Simulation summary

Compound & Space group & Case & Theory & Remark & Result & observed \\
\hline
RhPt & R-3m & - & LAK & - & formation enthalpy 0.0 eV/atom & - \\
Ga$_{3}$AlN$_{4}$ & Pm, monoclinic & - & GW (G0W0@PBEsol) & - & calculated band gap 3.7 eV & Ga3AlN4 (alloy, P63mc): band gap = 3.95 eV (film, 106 nm, 300 K, spectroscopic ellipsometry) \\
Fe5Pt2Ni3 & P4/mmm & +1% biaxial strain in the (001) plane & PET-OMat-S (machine-learned potential) & - & E$_{strained}$ − E$_{unstrained}$ 2.007 meV atom⁻¹; direction-averaged in-plane stress σ$_{ip}$ (positive for tension) 2.587 GPa & - \\
Cd2SeTe & P-4m2 & - & DFT-HSE06 & - & calculated band gap 1.1 eV & - \\
RuPt & P4/mmm & -0.8% biaxial strain in the (001) plane & PET-OMAD-S (machine-learned potential) & - & E$_{strained}$ − E$_{unstrained}$ 2.790 meV atom⁻¹; direction-averaged in-plane stress σ$_{ip}$ (positive for tension) -4.026 GPa & - \\
Li2AgF3 & C2/m & - & DFT-r2SCAN & - & calculated band gap 2.6 eV & - \\
Cu$_{3}$PSb & Pmm2, orthorhombic & constrained to the Cu$_{3}$PAs lattice & DFT-PBEsol & - & electronic density of states near the Fermi level (within about 0.2 eV) 0.441 states/eV per atom & - \\
GdRu2SiC & Cmcm & - & PBE+U & - & cell volume per atom 15 A^3/atom & volume = 15.17 Å³/atom (293 K, diffraction) \\
Rb4Fe3HgF12 & R-3m & - & PBE+U & - & formation enthalpy -2.6 eV/atom & - \\
Ta$_{2}$Si$_{4}$C$_{3}$Ge$_{3}$ & P3m1, trigonal & - & LAK & - & electronic density of states near the Fermi level (within about 0.4 eV) 0.346 states/eV per atom & - \\
Hf$_{2}$V$_{2}$Si$_{3}$Ge & Pm, monoclinic & +0.8% equibiaxial strain in (001) & DFT-r2SCAN & - & longest center-to-vertex distance in the V coordination polyhedron 2.897 Å; ε$_{⊥}$ (normal to the (001) plane) -0.796 % & - \\
MnFePt3Ni3 & P-4m2 & +3% biaxial strain in the (001) plane & DFT-r2SCAN & - & net magnetization 1.3 μB/atom & - \\
VSeTe & P3m1, trigonal & constrained to the MoSeTe lattice & PBE+D3(BJ) & - & average nearest-neighbor distance ⟨d$_{NN}$⟩ 2.567 Å; average nearest-neighbor distance at the 6-coordinate V site 2.586 Å & - \\
TiSi & Cmmm, orthorhombic & under uniaxial strain of +0.8% in the [001] direction & PET-MAD-S 1.6 (machine-learned potential) & - & minimum optical phonon frequency ω$_{min}$ at the Γ point (imaginary modes negative) 159.0 cm-1 & - \\
t-Se & - & - & DFT (LDA) & doubtful: it includes the strain energy of another functional's geometry & relative energy E$_{rel}$ (reference: P21/c structure) -67.74 meV atom⁻¹ & - \\
LiF & F-43m, cubic & under 6 GPa pressure & HSE06@PBE & - & calculated lowest direct bandgap 10.48 eV & LiF (Fm-3m) at ambient pressure: band gap = 13.7 eV (single crystal, direct) \\
Ti$_{2}$CrMoAl$_{12}$ & P4/mmm, tetragonal & under uniaxial strain of +2.25% in the [100] direction & DFT-PBEsol & - & calculated band gap 0.0 eV & - \\
Hf$_{3}$Mo$_{3}$CN$_{5}$ & P2/m, monoclinic & constrained to the Hf$_{3}$Zr$_{3}$CN$_{5}$ lattice & DFT-PBE & - & electronic density of states near the Fermi level (within about 0.4 eV) 0.447 states/eV per atom & - \\
ZnSe & P4/nmm, tetragonal & +3% equibiaxial strain in (001) & r2SCAN+D3(BJ) & - & E$_{strained}$ − E$_{unstrained}$ 8.405 meV atom⁻¹; direction-averaged in-plane stress σ$_{ip}$ (positive for tension) 1.955 GPa & - \\
TaWS3Se & P3m1 & - & r2SCAN+rVV10 & doubtful: it includes the strain energy of another functional's geometry & formation enthalpy -1.0 eV/atom & - \\
LuGa$_{2}$AlO$_{6}$ & R3, rhombohedral & - & DFT-PBEsol & - & electron effective mass 0.31 mₑ & - \\
NbWSe4 & P-6m2 & -1.2% biaxial strain in the (0001) plane & PBE+D3(BJ) & - & minimum optical phonon frequency ω$_{min}$ at the Γ point (imaginary modes negative) 26.46 cm-1 & - \\
In$_{4}$TeS$_{3}$ & - & nanosheet, isotropic in-plane strain of +2% & HSEsol & - & calculated band gap 2.4 eV & - \\
Fe$_{3}$Co$_{2}$Ni$_{2}$ & Cm, monoclinic & +3% equibiaxial strain in (010) & EAM (force field) & - & cell volume per atom 12 A^3/atom & - \\
Cu$_{3}$In & Pm-3m, cubic & - & PET-MAD-S 1.6 (machine-learned potential) & - & cell volume per atom 14 A^3/atom & - \\
ZrGa2-type TiAl$_{2}$ & - & -0.75% equibiaxial strain in (001) & DFT (LDA) & - & electronic density of states near the Fermi level (within about 0.2 eV) 0.416 states/eV per atom; E$_{strained}$ − E$_{unstrained}$ 1.430 meV atom⁻¹; direction-averaged in-plane stress σ$_{ip}$ (positive for tension) -1.827 GPa & - \\
In$_{3}$Ag$_{5}$O$_{4}$ & C2/m, monoclinic & - & DFT-r2SCAN & doubtful: it relaxed to a cell whose proportions differ from the given one's by over 8% & formation enthalpy -0.4 eV/atom & - \\
CdHgZn$_{2}$Se$_{4}$ & P3m1, trigonal & P3m1 atomic arrangement with 30% mixed pairs & Stillinger-Weber (force field) & - & ΔE relative to the P3m1 ordered structure (20% unlike pairs) -0.007 meV atom⁻¹ & - \\
Ta$_{2}$MoCo$_{9}$ & R-3m, rhombohedral & under uniaxial strain of -1.6% in the [0001] direction & EAM (force field) & - & E$_{strained}$ − E$_{unstrained}$ 2.547 meV atom⁻¹; stress along the uniaxial loading direction (positive for tension) -4.135 GPa & - \\
SnCdO$_{2}$ & Cm, monoclinic & -1.5% equibiaxial strain in (010) & rev-vdW-DF2 & - & cell volume per atom 15 A^3/atom & - \\
chalcopyrite CuAlSe2 & I-42d & - & DFT-HSE06 & - & calculated band gap 2.3 eV & band gap = 2.5 eV (optical absorption and thermoreflectance) \\
cubic perovskite SrTiO$_{3}$ & - & under uniaxial strain of +2% in the [110] direction & PW91 & - & cell volume per atom 12 A^3/atom & unstrained SrTiO3 (Pm-3m): volume = 11.91 Å³/atom (diffraction) \\